TiCo (space group Pm-3m) was studied in r2SCAN meta-GGA, where its volume equals 13.3 A^3/atom. Within r2SCAN meta-GGA, Ba3Zr2O7 (space group I4/mmm) (remark: doubtful: it includes the strain energy of another functional's geometry) is found to have a ΔHf of -3.53 eV per atom. W2Mo3 (space group C2/m) (uniaxial strain ∥ [100]: -1.5%) was studied in r2SCAN meta-GGA, where its longest W–neighbour distance in the first coordination sphere equals 2.750 Å and its mean ε_trans equals 0.431 %. Within SCAN, WTiC2 (space group P3m1) (lattice fixed to that of WSiC2) is found to have an average DOS within approximately ±0.2 eV of the Fermi level of 0.580 states/eV per atom and a mean Fermi speed of 3.610 10⁵ m/s. InAlO3 (space group C2/m) was studied in SevenNet-0+D3(BJ) (machine-learned potential), where its volume equals 11.1 A^3/atom. Within DFT (PBEsol), ferrous sulfide (space group Fm-3m) (remark: not the ground state) is found to have a volume of 13.3 A^3/atom. As measured, FeS (P-62c) has a volume of 15.09 Å³/atom (diffraction). Within DFT (PBE), MoGeC2 (space group P3m1) is found to have an average DOS within approximately ±0.2 eV of the Fermi level of 0.427 states/eV per atom. Within r2SCAN meta-GGA, Sc3Al2BN6 (space group P3m1) is found to have a theoretical density of 3.332 g/cm^3, an average nearest-neighbor distance of 1.869 Å, an a-axis lattice constant of 3.250 Å, a cell parameter along the c axis of 15.46 Å and a mean distance d_avg of the 4 nearest atoms from the Sc site of 2.046 Å. CdNiSi2O6 (space group C2/c) was studied in WC, where its maximum site-projected spin moment equals 1.604 μ_B. MgCdZn2O4 (space group P3m1) was studied in DFT (PBE), where its effective mass of electrons equals 0.17 m0. Within PET-OMat-S (machine-learned potential), ScInN2 (space group Pm) (uniaxial strain ∥ [100]: -3%) is found to have a strain energy of 10.13 meV per atom and a uniaxial stress σ (positive in tension) of -8.904 GPa. Within DFT-LDA, Ge2Bi2Te5 (space group Cm) (biaxially strained by +1.6% in the (001) plane, cell otherwise fixed) is found to have a strain energy of 4.988 meV per atom and an average in-plane normal stress (+ tensile, − compressive) of 1.545 GPa. Within DFT (PBEsol), a nanosheet of WTeSe is found to have a ΔHf of -0.29 eV per atom. PbGeSSe (space group Pm) (+2.4% isotropic strain within the (001) plane) was studied in rev-vdW-DF2, where its longest Se–neighbour distance in the first coordination sphere equals 3.214 Å and its strain perpendicular to the (001) plane equals -1.170 %. Within DFT (PBE), Sr2TiHfO6 (space group Amm2) (+1% isotropic strain within the (001) plane) is found to have a volume of 13.6 A^3/atom. TiSi3C4 (space group Cm) was studied in DFT (PBEsol), where its average DOS within approximately ±0.2 eV of the Fermi level equals 0.212 states/eV per atom.